PET-MAD-S 1.6 (machine-learned potential) predicts that ZnGeN2 [R-3m] has a cell volume per atom of 9.5 Å3/atom. In experiments on ZnGeN2 (Pna21), the volume is 11.40 Å³/atom (diffraction).
rigid-ion Morse (force field) predicts that alpha-quartz GeO2 [P3_221] has a cell volume per atom of 16.6 Å3/atom. Experiment gives it a volume of 13.54 Å³/atom (298 K, diffraction).
MEAM (force field) gives hexagonal close-packed Rh(0001) (thickness t = 6.6 Å) an E_surf of 2.53 J/m^2.
DFT (PBEsol) gives a neutral native oxygen interstitial (O_i) in cuprite (Cu2O) (24-atom supercell) a max. displacement of host atoms of 0.405 Å.
DFT (PBE) predicts that a germanium-on-aluminum substitution (Ge_Al) in WZ AlAs (1 of 18 replaced) (remark: doubtful) has a total spin magnetic moment of the cell of 0.430 μ_B and a largest local spin magnetic moment μ_spin of 0.049 μ_B.
DFT (PBEsol) predicts that L12 TaCo3(111) [Pm-3m] (thickness t = 4.1 Å) has an E_surf of 3.02 J/m^2.
r²SCAN+rVV10 gives a neutral germanium vacancy defect (Vac_Ge) (site 9 of 9) in Ge3Si [P3m1] (36-atom cell, Si-rich growth conditions) (remark: doubtful: it includes the strain energy of another functional's geometry) a defect formation enthalpy ΔH_f of 3.22 eV.
DFT (PBE) gives the (11-20) surface of ZnPtAs2 [R3m] (6.1 Å film) a density of electronic states g(E) within roughly 0.2 eV on either side of the Fermi level of 0.471 states/eV per atom.